DFT-PBEsol predicts that gadolinium(III) hydride in P63/mmc, no. 194 has a theoretical band gap of 0.00 eV. Experimentally, GdH3 (P-3c1) has an optical gap of 2.55 eV (at an unstated temperature, by optical transmission, on a film).

HISS predicts that TiNi3Au2 in Cmmm has a theoretical band gap of 0.00 eV.

DFT (LDA) gives ZrB2C in R-3m (on the lattice of UB2C) a theoretical band gap of 0.00 eV.

SCAN+rVV10 predicts that the Au-In-Sn-Bi compound AuIn2SnBi in P3m1, no. 156 (+3% (0001) biaxial strain) has a theoretical band gap of 0.00 eV.

DFT (LDA) predicts that the Cr-Rh-Co-Al compound CrRh4CoAl2 in P4/mmm, no. 123 has a theoretical band gap of 0.00 eV.

HSE12s gives the Nb-Au compound Nb8Au in I4/mmm, no. 139 (+1% (001) biaxial strain) a theoretical band gap of 0.00 eV.

DFT-HSE06 gives the Y-Zn-Al compound YZnAl in P63/mmc, no. 194 a theoretical band gap of 0.00 eV.

DFT-HSE06 gives Si2CO6 in C2 (+1.5% biaxial strain in the (001) plane) a theoretical band gap of 8.07 eV.

HSE06@PBE predicts that the lead cadmium sulfide PbCdS2 in P3m1, no. 156 (at 2 gigapascals) has a theoretical band gap of 1.68 eV.

AM05 gives cubic strontium tin oxide a theoretical band gap of 1.29 eV. In the lab, SrSnO3 (perovskite, Pnma) shows an optical gap of 4.06 eV.

DFT-HSE06 predicts that PbPdSe2O6 in C2/c, no. 15 has a theoretical band gap of 3.06 eV.

DFT (LDA) predicts that D03 Mn3Ga (at 1.5 gigapascals) has a theoretical band gap of 0.00 eV. Measurements on Mn3Ga (tetragonal DO22, I4/mmm) at ambient pressure find a band gap of 0 eV (a metal, no gap).